Calculated properties

Crystal & Symmetry & Case & Method & Result & experimental value \\
\hline
TiTaWMo & Cmm2 & +0.8% biaxial strain in the (010) plane & PW91 & density of states within about 0.2 eV of the Fermi level 1.043 states/eV per atom & - \\
monoclinic ordered Ge₁.₅Si₁.₅N₄ & Pm, monoclinic & (100) biaxial strain, ε = +2.4% & DFT-PBE & hole mass (harmonic mean over directions) 1.162 m_e; mean in-plane stress, positive in tension 8.361 GPa & - \\
MgPbO2 & P4mm & - & rev-vdW-DF2 & volume 18 Å³ per atom & - \\
trigonal HgCd₂SeTe₂ & P3m1, trigonal & - & revPBE+D3(BJ) & lowest optical phonon at the zone centre (negative if imaginary) 13.49 cm⁻¹ & - \\
rhombohedral AgZr & R-3m, rhombohedral & - & DFT (LDA) & bulk modulus 117 GPa & - \\
trigonal iridium ditelluride & - & - & SevenNet-0 (machine-learned potential) & volume 25 Å³ per atom & IrTe2 (C2): volume 23.77 Å³/atom (100 K, diffraction) \\
rhombohedral Zr₂Hf₂CN₃ & R3m, rhombohedral & [0001] axis strained uniaxially by +3% & DFT-PBEsol & density of states within about 0.2 eV of the Fermi level 0.273 states/eV per atom; energy relative to the unstrained cell 11.82 meV/atom; uniaxial stress, positive in tension 10.99 GPa & - \\
trigonal ZnCd₄MgS₆ & P3m1, trigonal & (10-10) biaxial strain, ε = -1.2% & GLLB-SC & hole mass (harmonic mean over directions) 0.581 m_e & - \\
monoclinic Ag₅Au₃ & Pm, monoclinic & [100] axis strained uniaxially by +2% & EAM (force field) & volume 17 Å³ per atom & - \\
K2CaH2Cl2 & P4/mmm & - & WC & hole mass (harmonic mean over directions) 1.728 m_e & - \\
monoclinic ordered W₀.₅Mo₀.₅Si₂ & P2, monoclinic & (001) biaxial strain, ε = +1.5% & DFT-PBEsol & volume 14 Å³ per atom & - \\
Zr3WGe3Si5 & P2 & +2.25% shear strain between [010] and [100] & DFT (LDA) & density of states within about 0.4 eV of the Fermi level 0.291 states/eV per atom & - \\
cubic BiRh₂ & Fm-3m, cubic & - & MACE-MPA-0 (machine-learned potential) & bulk modulus 132 GPa & - \\
triclinic cupric tungstate & - & - & DFT-PBE & volume 12 Å³ per atom & volume 11.10 Å³/atom (diffraction) \\
CdNiS2 & Fd-3m & - & PET-OMat-S (machine-learned potential) & shear modulus (Hill average) 31.37 GPa; Young's modulus (Hill average) 83.12 GPa; elastic constant C11 146.2 GPa; elastic constant C12 45.54 GPa; elastic constant C44 22.63 GPa & - \\
RbKAu2 & Fm-3m & - & DFT (r2SCAN) & lowest optical phonon at the zone centre (negative if imaginary) 33.97 cm⁻¹ & - \\